Calculated properties

rhombohedral Hg4ZnSeTe4 in No. 160, uniaxial strain ε = -1% along [0001] by r2SCAN -> strain averaged over the two transverse directions 0.304 %
trigonal Cs2TcF6 in No. 164 by r²SCAN-L (remark: doubtful: it includes the strain energy of another functional's geometry) -> enthalpy of formation -2.6 eV atom⁻¹
orthorhombic TaWCo3Al3 in No. 25 by HSE06 (remark: doubtful: it includes the strain energy of another functional's geometry) -> enthalpy of formation -0.1 eV atom⁻¹
orthorhombic Hg3MgS4 in No. 38 by SOGGA11 -> speed of sound (shear waves, polycrystal) 1.841 km/s, Debye temperature from elastic constants 202.7 K
monoclinic Ta4VW in No. 12, +2.25% shear deformation between [010] and [001] by r2SCAN -> ⟨d_NN⟩ 2.738 Å, shortest Ta–neighbor distance in the first coordination shell 2.736 Å, longest Ta bond length in the first coordination shell 3.342 Å
monoclinic TlAgCdS2 in No. 13 by r2SCAN -> calculated direct gap E_g,dir 2.186 eV
ilmenite-type MgGeO3, ordered R-3 structure with 25% unlike-atom pairs by rigid-ion Morse (force field) -> mean atomic volume 10 A^3/atom; vs expt.: MgGeO3 (R-3): volume 9.67 Å³/atom (diffraction)
Ta7Mo in P4/mmm by r2SCAN -> mean atomic volume 18 A^3/atom
hexagonal CeCu2Al3 in No. 191 by PBEsol -> magnetic moment 0.1 μ_B/atom
tetragonal SnCdTe2 in No. 115 by PBEsol -> mean atomic volume 39 A^3/atom
G-phase MnAl12, at 10 GPa by PET-OMAD-S (machine-learned potential) -> mean atomic volume 14 A^3/atom
trigonal VPt2S6 in No. 164, at 2 GPa by rev-vdW-DF2 -> mean atomic volume 17 A^3/atom
cubic Sr2NF in No. 227 by vdW-DF-cx (remark: doubtful) -> directionally averaged hole effective mass (harmonic mean) 5.186 m₀
tetragonal UNCl in No. 129 by LDA -> max. atomic spin moment m_s 1.807 Bohr magnetons
hexagonal TiAlB4 in No. 191, (11-20)-plane biaxial strain: +3%, cell clamped out of plane by r2SCAN -> density of electronic states g(E) within roughly 0.4 eV on either side of the Fermi level 0.203 states/eV per atom, energy difference ΔE with respect to the unstrained lattice 25.59 meV/atom, mean biaxial stress (tension positive) 15.19 GPa
cubic Ca8Ir in No. 225 by r2SCAN -> theoretical density 2.409 g cm⁻³, ⟨d_NN⟩ 3.020 Å, lattice parameter along the a axis 11.22 Å, average nearest-neighbor distance at the 6-coordinate Ir site 2.749 Å
C6H8Cl2N2Pd in P2/c by HSE12s+SOC -> electron band mass 1.64 m₀
hexagonal Cr in No. 194 by PBEsol -> mean atomic volume 11 A^3/atom; vs expt.: Cr (Im-3m): volume 11.99 Å³/atom (diffraction)
SrPbHf2O6 in P4/mmm by PBEsol -> enthalpy of formation -2.9 eV atom⁻¹
triclinic C22H12S4 in No. 2 by r²SCAN+D3(BJ) -> calculated direct gap E_g,dir 1.745 eV
orthorhombic InGaNAs in No. 25 by SCAN -> density of electronic states g(E) within roughly 0.4 eV on either side of the Fermi level 0.124 states/eV per atom
orthorhombic MoN in No. 62, uniaxial strain ε = -1.6% along [001] by MGGAC -> density of electronic states g(E) within roughly 0.2 eV on either side of the Fermi level 0.368 states/eV per atom
monoclinic Ag5Zn3 in No. 10 by MACE-MPA-0 (machine-learned potential) -> B_0 78 GPa
orthorhombic Pd5Ni7 in No. 65 by MACE-MPA-0 (machine-learned potential) (remark: without LO-TO splitting) -> ω_max(Γ) 249 cm^-1